DFT results

With DFT (r2SCAN), we obtain for orthorhombic Sn<sub>4</sub>Pt (Ccce) (-2.4% biaxial strain in the (001) plane) a cell length a of 6.314 Å, a lattice constant b of 11.25 Å, a lattice parameter c of 6.543 Å, a theoretical density of 9.574 g/cm^3, a mean nearest-neighbour (NN) spacing of 2.779 Å and a minimum distance from Sn to its nearest neighbors of 2.779 Å. In the lab, Sn4Pt (Ccce) shows a = 6.419 Å (298 K, Bond X-ray diffractometry, on the paper's own axes). Calculations on tetragonal Ni<sub>6</sub>PtMn (P4/mmm) (at 20 GPa) with DFT (PBE) yield a cell length a of 3.511 Å, a lattice parameter c of 7.017 Å, a theoretical density of 11.56 g/cm^3, a mean nearest-neighbour (NN) spacing of 2.449 Å, a minimum distance from Mn to its nearest neighbors of 2.438 Å and a distance from Mn to its farthest first-shell neighbor of 2.482 Å. With DFT (PBE), we obtain for monoclinic Ga<sub>13</sub>Mn<sub>4</sub>Ca<sub>7</sub> (Pm) a cell length a of 10.78 Å, a lattice constant b of 4.408 Å, a lattice parameter c of 10.84 Å and an angle β between the conventional lattice vectors a and c of 92.20 deg. Calculations on hexagonal ReNbS<sub>2</sub>Se<sub>2</sub> (P-6m2) (-3% biaxial strain in the (0001) plane) with r2SCAN+D3(BJ) yield a cell length a of 3.250 Å, a lattice parameter c of 12.34 Å, a theoretical density of 7.377 g/cm^3, a mean nearest-neighbour (NN) spacing of 2.470 Å, a minimum distance from S to its nearest neighbors of 2.384 Å and a distance from S to its farthest first-shell neighbor of 2.384 Å. Calculations on tetragonal NiTiSi<sub>2</sub> (P4/mmm) (+2.4% uniaxial strain along [001]) with DFT (PBEsol) yield a cell length a of 3.750 Å, a lattice parameter c of 3.585 Å, a theoretical density of 5.359 g/cm^3, a mean nearest-neighbour (NN) spacing of 2.594 Å, a minimum distance from Ni to its nearest neighbors of 2.594 Å and a distance from Ni to its farthest first-shell neighbor of 2.652 Å. Calculations on Ba2TiTaO6 (P4/mmm) (+0.8% uniaxial strain along [001]) with DFT (r2SCAN) yield a cell length a of 4.045 Å, a lattice parameter c of 8.187 Å, a theoretical density of 7.433 g/cm^3, a mean nearest-neighbour (NN) spacing of 2.175 Å, a minimum distance from O to its nearest neighbors of 2.014 Å and a distance from O to its farthest first-shell neighbor of 2.079 Å. With DFT (PBEsol), we obtain for millerite (NiS) (R3m) (+2% biaxial strain in the (0001) plane) a cell length a of 9.602 Å, a lattice parameter c of 3.047 Å, a theoretical density of 5.575 g/cm^3, a mean nearest-neighbour (NN) spacing of 2.239 Å, a minimum distance from Ni to its nearest neighbors of 2.239 Å and a distance from Ni to its farthest first-shell neighbor of 2.528 Å. As measured, unstrained NiS (B13 millerite, R3m) has a = 9.59, c = 3.15 Å. As measured, unstrained NiS (rhombohedral, R3m) has a density of 5.5 g/cm³. With DFT (PBE), we obtain for monoclinic V<sub>3</sub>Lu<sub>2</sub>Ge<sub>4</sub> (P2<sub>1</sub>/c) a cell length a of 6.888 Å, a lattice constant b of 6.883 Å, a lattice parameter c of 6.780 Å and an angle β between the conventional lattice vectors a and c of 109.7 deg. With DFT (r2SCAN), we obtain for rhombohedral SnTiCd<sub>2</sub>O<sub>6</sub> (R3) a cell length a of 5.387 Å, a lattice parameter c of 14.96 Å, a theoretical density of 6.458 g/cm^3, a mean nearest-neighbour (NN) spacing of 2.029 Å, a minimum distance from Sn to its nearest neighbors of 2.034 Å and a distance from Sn to its farthest first-shell neighbor of 2.124 Å. With DFT (PBEsol), we obtain for wurtzite AlN (P63mc) (at 10 GPa) a cell length a of 3.071 Å, a lattice parameter c of 4.902 Å, a theoretical density of 3.399 g/cm^3, a mean nearest-neighbour (NN) spacing of 1.864 Å, a minimum distance from N to its nearest neighbors of 1.864 Å and a distance from N to its farthest first-shell neighbor of 1.876 Å. As measured, AlN (P63mc) at ambient pressure has a = 3.112, c = 4.98 Å. As measured, AlN (point group 6mm, P63mc) at ambient pressure has a density of 3.26 g/cm³. Calculations on trigonal SnSSe (P3m1) with PBE+D3(BJ) yield a cell length a of 3.747 Å, a lattice parameter c of 11.82 Å, a theoretical density of 5.311 g/cm^3 and a mean nearest-neighbour (NN) spacing of 2.638 Å. With DFT (PBEsol), we obtain for tetragonal ordered Cd<sub>0.6</sub>Hg<sub>0.4</sub>Te (I-4m2) a cell length a of 4.613 Å, a lattice parameter c of 32.34 Å, a theoretical density of 6.645 g/cm^3 and a mean nearest-neighbour (NN) spacing of 2.815 Å. With DFT (PBE), we obtain for cubic BiHfSrKO<sub>6</sub> (F-43m) a cell length a of 8.349 Å, a theoretical density of 6.963 g/cm^3, a mean nearest-neighbour (NN) spacing of 2.248 Å, a minimum distance from Sr to its nearest neighbors of 2.952 Å and a distance from Sr to its farthest first-shell neighbor of 2.952 Å. With DFT (PBEsol), we obtain for Cu4O2SeS (P2) (-0.75% biaxial strain in the (001) plane) a cell length a of 4.428 Å, a lattice constant b of 4.416 Å, a lattice parameter c of 5.741 Å, a theoretical density of 5.877 g/cm^3, a mean nearest-neighbour (NN) spacing of 2.034 Å and a minimum distance from S to its nearest neighbors of 2.268 Å. With DFT (PBEsol), we obtain for orthorhombic TaZrC<sub>2</sub> (Pmm2) (-1.5% biaxial strain in the (001) plane) a cell length a of 3.169 Å, a lattice constant b of 4.469 Å, a lattice parameter c of 9.755 Å, a theoretical density of 10.68 g/cm^3, a mean nearest-neighbour (NN) spacing of 2.231 Å and a minimum distance from C to its nearest neighbors of 2.222 Å. Calculations on rhombohedral ordered Ge<sub>0.2</sub>Si<sub>0.8</sub> (R3m) with DFT (PBE) yield a cell length a of 3.903 Å, a lattice parameter c of 47.76 Å, a theoretical density of 2.925 g/cm^3, a mean nearest-neighbour (NN) spacing of 2.376 Å, a minimum distance from Ge to its nearest neighbors of 2.401 Å and a distance from Ge to its farthest first-shell neighbor of 2.425 Å.